Simulation summary

With DFT-r2SCAN, we obtain for GdCuSi2 (Cmcm) a volume of 17.1 Å³/atom.
As measured, YHg (Pm-3m) has a volume of 24.96 Å³/atom (diffraction). Calculations on YHg intermetallic (Pm-3m) with DFT-r2SCAN yield a volume of 25.4 Å³/atom.
With DFT-r2SCAN, we obtain for NaCa2OsO6 (P21/c) a volume of 12.4 Å³/atom.
Calculations on Cu2SiSe3 (Cc) with r2SCANh yield a volume of 20.7 Å³/atom.
With HSEsol, we obtain for Ga4HgSb4Te (R3m) a volume of 29.1 Å³/atom.
Calculations on PbLi2GeS4 (I-42m) with r2SCAN+rVV10 yield a volume of 20.6 Å³/atom.
Calculations on LiMnTiO4 (C2/c) with r2SCAN+U yield a volume of 10.6 Å³/atom.
Calculations on ZnInPSe (R3m) with DFT-r2SCAN yield a volume of 24.4 Å³/atom.